tetragonal lanthanum antimonide La2Sb (P4/nmm, no. 129), neutral v_Sb, 24 atoms per supercell by GGA-PBEsol -> density of states within about 0.4 eV of the Fermi level 1.344 states/eV per atom
orthorhombic radium manganese nitride RaMnN3 (Cmcm, no. 63), neutral v_Ra, pure-element reservoirs, 30-atom supercell by r²SCAN (remark: doubtful: it includes the strain energy of another functional's geometry) -> formation energy 3.54 eV
zirconium selenide Zr3Se4, (001) slab, thickness t ≈ 12 Å by LDA -> density of states within about 0.2 eV of the Fermi level 0.397 states/eV per atom
Ba2Au (I4/mcm), (100) surface, 11.8 Å film by GGA-PBEsol -> work function 2.33 eV
tetragonal cadmium mercury zinc sulfide Cd2Hg3Zn3S8 (P-4, no. 81), Bi_Zn (site 1 of 2), 1/6 substitution by r2SCAN+D3(BJ)-ATM -> substitution energy 2.94 eV
monoclinic Sn3PtS5Te3 (Cm, no. 8), In_Sn (site 1 of 3), 1/6 substitution by rVV10 -> substitution energy -0.10 eV
trigonal Pd-In compound Pd2In3 (P-3m1, no. 164), Cu_In (11-fold site), 1/18 substitution by GGA-PBEsol -> density of states within about 0.4 eV of the Fermi level 0.322 states/eV per atom
monoclinic Co2TeO3Cl2 (P21/m, no. 11), ultrathin sheet, layer count 1 by rVV10 -> electron affinity 6.22 eV
cubic SrY2O4 (strontium yttrate) (Fd-3m, no. 227), Lu_Y, 1/8 substitution by HSE -> calculated widest gap near the Fermi level 5.223 eV, calculated gap between filled and empty levels 5.223 eV; vs experiment: undoped SrY2O4 (Pnma): band gap 6.1 eV (vacuum-ultraviolet reflectance)
tetragonal BeP2 (beryllium diphosphide) (P41212, no. 92), (001)-oriented surface, 12.7 Å thin film by r²SCAN -> surface energy 0.81 J/m2
tetragonal Sc5SiSe4 (I4/m, no. 87), (100)-oriented surface, 17.1 Å thin film by HSE (remark: doubtful: it includes the strain energy of another functional's geometry) -> surface energy 0.89 J/m2
tetragonal titanium chromium nitride TiCrN (P4/nmm, no. 129), neutral v_Cr, 24 atoms per supercell by HSEsol (remark: doubtful) -> net spin moment of the cell 3.519 μB, largest spin moment on one atom 2.960 μB